Simulation summary

r2SCAN meta-GGA predicts that Pt₂Ge₂TeSe [P2₁] ([010] axis strained uniaxially by -1%) has a volume of 20 Å³/atom.
PET-OMAD-S (machine-learned potential) predicts that MgCd₂S₂Se [I4mm] has a volume of 20 Å³/atom.
rev-vdW-DF2 predicts that Na₂Sc₂As₂O [I4/mmm] has a volume of 20 Å³/atom.
DFT (PBEsol) gives Nb₂Co₈NiTa [P3m1] a volume of 12 Å³/atom.
r2SCAN meta-GGA predicts that Cu₂CoAl₃ [P4/mmm] has a volume of 12 Å³/atom.
In experiments on SiO2 (P6222), the volume is 13.23 Å³/atom (diffraction). Vashishta (force field) gives SiO2 [P6222] a volume of 13 Å³/atom.
MACE-MPA-0 (machine-learned potential) predicts that VTaS₄ [P2/c] has a volume of 19 Å³/atom.
r2SCAN meta-GGA predicts that RbKAg2Cl6 [P-1] (at 4 GPa) has a volume of 24 Å³/atom.
DFT (PBEsol) gives LaTa₂Fe₃ [P4/mmm] (non-spin-polarized) a volume of 16 Å³/atom.
HSE06 hybrid DFT predicts that BeCd₅S₂Te₄ [P3m1] has a volume of 30 Å³/atom.
PET-OMat-S (machine-learned potential) gives In₈Al₂P₈BiSb [Pm] ((010) biaxial strain, ε = +2%) a volume of 28 Å³/atom.
PET-MAD-S 1.6 (machine-learned potential) gives Al₆N₃As₂Sb [Cm] a volume of 16 Å³/atom.